Computed values

- TaSbV<sub>2</sub>O<sub>10</sub> (P4, tetragonal), -0.8% biaxial strain in the (001) plane: PBEsol lattice constant a 6.679 Å, lattice constant c 3.920 Å, density 5.361 g/cm³, mean distance to the nearest neighbour 1.763 Å, shortest distance from O to its first shell of neighbours 1.706 Å, longest distance from O to its first shell of neighbours 2.079 Å
- Hg<sub>2</sub>Zn<sub>2</sub>S<sub>3</sub>Se (P3m1, trigonal): r²SCAN elastic constant C33 125.0 GPa, elastic constant C44 18.41 GPa, Poisson's ratio (Hill average) 0.346, longitudinal speed of sound in a polycrystal 3.804 km/s, transverse speed of sound in a polycrystal 1.846 km/s, elastic Debye temperature 216.0 K
- Cd<sub>4</sub>SeTe<sub>3</sub> (Pmm2, orthorhombic): PET-OMat-S+D3(BJ) (machine-learned potential) volume 33.1 Å³ per atom
- CdZnSe<sub>2</sub> (P-4m2, tetragonal): PBE0 calculated band gap 2.56 eV [experiment: CdZnSe2 (alloy, F-43m): band gap = 2.1 eV (experimental value quoted from Adachi's 2009 compilation)]
- YSeH (P-6m2, hexagonal), +2.4% uniaxial strain along [11-20]: GW (G0W0 from PBE) calculated smallest direct gap 2.808 eV
- Hf<sub>4</sub>C<sub>3</sub>N (R-3m, rhombohedral), +2.4% biaxial strain in the (11-20) plane: PBEsol strain normal to the (11-20) plane -1.112 %
- La<sub>4</sub>N<sub>2</sub>O<sub>3</sub> (Pnnm, orthorhombic): MACE-MPA-0+D3(BJ) (machine-learned potential) shear modulus (Hill average) 28.73 GPa, Young's modulus (Hill average) 77.91 GPa
- pyrochlore Y<sub>2</sub>Zr<sub>2</sub>O<sub>7</sub>: r²SCAN calculated band gap 3.40 eV
- perovskite KMgF3 (Pm-3m): SevenNet-l3i5 (machine-learned potential) volume 13.3 Å³ per atom [experiment: volume = 12.70 Å³/atom (diffraction)]
- Zr<sub>3</sub>Sc (Pm-3m, cubic), +1.12% shear strain between [110] and [001]: PBEsol density of states at the Fermi level 1.619 states/eV per atom
- Ni<sub>2</sub>SiO<sub>5</sub> (Cmc2<sub>1</sub>, orthorhombic): r²SCAN net moment 0.25 μB per atom
- RuCoAl<sub>2</sub> (P4/mmm, tetragonal), -2.4% biaxial strain in the (001) plane: r²SCAN lowest optical phonon at the zone centre (negative if imaginary) 196.0 cm⁻¹
- SbGaSe<sub>2</sub>Te (Pm, monoclinic), +3% uniaxial strain along [100]: PBE+D3(BJ) longest distance from Ga to its first shell of neighbours 3.303 Å, mean transverse strain -0.800 %
- cubic BaNbO<sub>3</sub>: MACE-MPA-0 (machine-learned potential) volume 14.3 Å³ per atom [experiment: volume = 13.18 Å³/atom (diffraction)]
- MnBiSbTe4, sheet: HSE06 net moment 0.71 μB per atom
- Al<sub>2</sub>PSb (R3m, rhombohedral): LAK (remark: without LO-TO splitting) top optical phonon 423 cm⁻¹
- BaSrHfTiO<sub>6</sub> (F-43m, cubic), at 5 GPa: HSE06 calculated band gap 4.10 eV
- In<sub>2</sub>AlAs<sub>2</sub>Sb (Imm2, orthorhombic), +2.4% biaxial strain in the (010) plane: PBE volume 30.9 Å³ per atom
- SrFe<sub>2</sub>PbO<sub>6</sub> (P4/mmm, tetragonal), at 8 GPa: LDA calculated band gap 0.00 eV
- PbSb2Te4 (R-3m), +4.5% biaxial strain in the (0001) plane: LDA energy relative to the unstrained cell 26.91 meV/atom, mean in-plane stress, positive in tension 2.914 GPa
- ErNbS4 (I-4m2): PW91 density of states within about 0.2 eV of the Fermi level 0.144 states/eV per atom
- PbHfO<sub>3</sub> (P4mm, tetragonal): HSE06 calculated smallest direct gap 3.751 eV [experiment: PbHfO3 (perovskite, Pbam): band gap = 3.4 eV (optical measurement)]
- Ag<sub>3</sub>AsO<sub>4</sub> (P-43n, cubic): PBE energy of formation -0.59 eV per atom [experiment: formation enthalpy = -634.6 kJ/mol, or -0.82215 eV/atom]
- CsHgAs<sub>3</sub>O<sub>6</sub> (R3, rhombohedral), -1% biaxial strain in the (0001) plane: PBEsol volume 19.6 Å³ per atom
- NaMgNdHg (F-43m, cubic), +2% uniaxial strain along [001], other dimensions held: r²SCAN (remark: not the ground state) net moment 1.14 μB per atom
- body-centered cubic K: r²SCAN density of states within about 0.2 eV of the Fermi level 0.693 states/eV per atom, mean Fermi velocity 9.135 10⁵ m/s
- Ge<sub>2</sub>AsP, 2D form: LDA calculated band gap 1.41 eV
- W<sub>2</sub>S<sub>3</sub>Se (Pmm2, orthorhombic), +2% uniaxial strain along [001], other dimensions held: GFN1-xTB (tight binding) (remark: without LO-TO splitting) top optical phonon 437 cm⁻¹
- 1T-TaSe<sub>2</sub> (P-3m1, trigonal): r2SCAN+rVV10 volume 22.3 Å³ per atom [experiment: TaSe2 (P63/mmc): volume = 21.75 Å³/atom (diffraction)]
- Ti<sub>2</sub>ZrVSi<sub>4</sub> (Pmmm, orthorhombic): LDA (remark: doubtful: it includes the strain energy of another functional's geometry) energy of formation -0.51 eV per atom
- Co<sub>2</sub>CuNi (Cmmm, orthorhombic): PBEsol net moment 0.95 μB per atom
- SiC (P63/mmc): SCAN (remark: doubtful: it includes the strain energy of another functional's geometry) energy relative to the Pm structure -151.0 meV/atom